First-principles data

Measurements on CoBiO3 (tetragonal, P4mm) find an ordered moment of 2.93 μB (for Co, 300 K). Calculations on CoBiO3 [Pm-3m] with hybrid DFT (HSE06) yield a calculated direct gap E$_{g}$,dir of 2.641 eV and a largest local spin magnetic moment μ$_{spin}$ of 0.002 μ_B.
With TM, we obtain for InAlO2 [Cm] a hole eff. mass (directional harmonic avg.) of 0.707 mₑ.
With hybrid DFT (HSE06), we obtain for Ba2AgNiSb2 [P-6m2] a density of states N(E) averaged over approximately E$_{F}$ ± 0.2 eV of 0.217 states/eV per atom and a largest local spin magnetic moment μ$_{spin}$ of 0.031 μ_B.
With LDA+SOC, we obtain for GaAs$_{5}$ [Cc, #9] (at 2 GPa) a calculated E$_{gap}$ of 0.00 eV.
With MACE-MPA-0 (machine-learned potential), we obtain for Sc$_{3}$AuGa$_{3}$Ge$_{2}$ [P$\bar{6}$2m, #189] a formation enthalpy of -0.65 eV per atom.
Calculations on Na$_{2}$SiSe$_{3}$ [P2$_{1}$/c, #14] with MACE-MPA-0 (machine-learned potential) yield a G$_{Hill}$ of 9.49 GPa, an E$_{VRH}$ of 24.38 GPa, a ν (Hill average) of 0.284, a polycrystalline longitudinal elastic wave velocity v$_{l}$ of 3.115 km/s, an isotropic aggregate V$_{S}$ of 1.710 km/s and a Debye characteristic temperature from elastic data of 190.3 K.
With PET-OMAD-S (machine-learned potential), we obtain for HfV$_{2}$C$_{2}$ [R$\bar{3}$m, #166] (+3% uniaxial strain along [11-20]) an E(ε) − E(0) of 9.813 meV atom⁻¹ and a σ (uniaxial, tension positive) of 9.254 GPa.
Calculations on Sr$_{3}$N$_{2}$ [C2/m, #12] (+1.5% uniaxial strain along [100]) with DFT (r2SCAN) yield a hole eff. mass (directional harmonic avg.) of 1.458 mₑ, an E(ε) − E(0) of 0.515 meV atom⁻¹ and a σ (uniaxial, tension positive) of 0.555 GPa.
With hybrid DFT (HSE06), we obtain for AsCu$_{3}$ [Pm$\bar{3}$m, #221] (remark: doubtful) an average v$_{F}$ of 11.73 10⁵ m/s.
Calculations on Cd2ZnS2Se [P3m1] (at 1.5 GPa) with HSE06@PBE yield a calculated direct gap E$_{g}$,dir of 1.608 eV.
Calculations on MnAuCoGe [F$\bar{4}$3m, #216] with MACE-MPA-0 (machine-learned potential) (remark: doubtful: the cell is unstable against strain in DFT) yield a single-crystal elastic constant C11 of 106.7 GPa, a single-crystal elastic constant C12 of 151.1 GPa and a single-crystal elastic constant C44 of 31.40 GPa.
With DFT (r2SCAN), we obtain for Ba$_{3}$HfMn$_{2}$O$_{9}$ [P$\bar{3}$m1, #164] (+3% shear strain between [0001] and [11-20]) a largest local spin magnetic moment μ$_{spin}$ of 2.761 μ_B, an E(ε) − E(0) of 3.969 meV atom⁻¹ and a shearing stress of 3.346 GPa.
With MACE-MPA-0 (machine-learned potential), we obtain for ZnNiN [P4/mmm, #123] (on the lattice of MgNiN) a single-crystal elastic constant C11 of 177.2 GPa, a single-crystal elastic constant C12 of 80.52 GPa, a single-crystal elastic constant C13 of 62.06 GPa, a single-crystal elastic constant C33 of 525.5 GPa and a single-crystal elastic constant C44 of 7.10 GPa.
Calculations on AlGa$_{2}$N$_{3}$ [Cmc2$_{1}$, #36] (-3% uniaxial strain along [001]) with DFT-PBEsol yield a lattice constant a of 9.533 Å, a b-axis length of 5.502 Å, a c-axis length of 4.973 Å, a D$_{calc}$ of 5.309 g/cm³, an average nearest-neighbour interatomic distance of 1.897 Å and a shortest N–neighbor distance in the first coordination shell of 1.876 Å.
With optB88-vdW, we obtain for MgCu2SiTe4 [Amm2] a density of states N(E) averaged over approximately E$_{F}$ ± 0.2 eV of 0.295 states/eV per atom.
With DFT (r2SCAN), we obtain for Au$_{5}$Si$_{3}$ [P4/mmm, #123] a D$_{calc}$ of 12.96 g/cm³, an average nearest-neighbour interatomic distance of 2.556 Å, a lattice constant a of 3.634 Å, a c-axis length of 10.38 Å and a Si-site bond length averaged over the 10 nearest neighbours of 2.826 Å.
Calculations on NS$_{2}$ [P$\bar{1}$, #2] (at 4.5 GPa) with r2SCAN+D3(BJ) yield a G$_{Hill}$ of 27.67 GPa, an E$_{VRH}$ of 71.38 GPa and a ν (Hill average) of 0.290.
With PET-MAD-S 1.6 (machine-learned potential), we obtain for Cs$_{4}$Ag$_{2}$PAs [Amm2, #38] a formation enthalpy of -0.45 eV per atom.
Calculations on Ge$_{13}$C [I$\bar{4}$m2, #119] with DFT (r2SCAN) yield a formation enthalpy of 0.20 eV per atom.
With DFT-PBEsol, we obtain for Ru$_{2}$IrCo$_{3}$Ni$_{2}$ [Pmmm, #47] (-0.75% biaxial strain in the (001) plane) a lattice constant a of 3.548 Å, a b-axis length of 3.577 Å, a c-axis length of 7.269 Å, a D$_{calc}$ of 12.39 g/cm³, an average nearest-neighbour interatomic distance of 2.507 Å and a shortest Ni–neighbor distance in the first coordination shell of 2.496 Å.
Calculations on Cu$_{2}$MoI$_{6}$ [R$\bar{3}$, #148] with r2SCAN+rVV10 yield a formation enthalpy of -0.48 eV per atom.
When unstrained InBO3 (R-3c) is measured, the volume is 10.36 Å³/atom (296 K, diffraction). Calculations on calcite-type InBO$_{3}$ [R$\bar{3}$c, #167] (+1% uniaxial strain along [1-100]) with DFT-PBEsol yield a volume per atom of 10.5 A^3/atom.
With DFT (r2SCAN), we obtain for L12-ordered CoNi$_{3}$ a volume per atom of 10.7 A^3/atom.
Calculations on Ca$_{3}$Au$_{2}$Zn$_{2}$Sb$_{4}$ [P$\bar{3}$m1, #164] (-2.4% biaxial strain in the (0001) plane) with optB88-vdW yield a density of states N(E) averaged over approximately E$_{F}$ ± 0.4 eV of 0.151 states/eV per atom.